WC run on CaSe2Y (space group #166), (0001) biaxial strain, ε = +4.5% finished: calculated bandgap = 0.00 eV
HISS run on CdGeMg (space group #216), +1.5% strain applied along the [111] axis (remark: doubtful: the gap is so narrow that the bands may be crossed or inverted) finished: calculated bandgap = 0.14 eV
DFT-HSE06 run on Hg2Cd3S3Te2 (space group R3m) finished: calculated bandgap = 0.00 eV
r²SCAN+D3(BJ) run on C2H2N6O4 (space group #14), 6 GPa finished: calculated bandgap = 3.19 eV
DFT-r2SCAN run on GeNb2Ni2Si (space group #26) finished: calculated bandgap = 0.00 eV
DFT-HSE06 run on Al4As4SZn (space group #160), (0001) biaxial strain, ε = -1.2% finished: calculated bandgap = 2.02 eV
DFT-HSE06 run on BiNiPt6 (space group #123) finished: calculated bandgap = 0.00 eV
DFT-PBEsol run on Zn4InPbSi2As8 (space group Amm2), +1% uniaxial strain along [010] finished: calculated bandgap = 0.00 eV
r²SCAN0 run on MgTiIrGa (space group F-43m) finished: calculated bandgap = 2.44 eV
DFT-HSE06 run on GePd3 (space group #194) finished: calculated bandgap = 0.00 eV
DFT-HSE06 run on powellite (calcium molybdenum oxide), sheared by +4.5% between the [110] and [001] axes finished: calculated bandgap = 5.04 eV; vs measured: unstrained CaMoO4 (I41/a): band gap = 4.76 eV (single crystal, optical absorption edge)
DFT-PBEsol run on Al5NiRu4 (space group #12), -3% strain applied along the [010] axis finished: calculated bandgap = 0.00 eV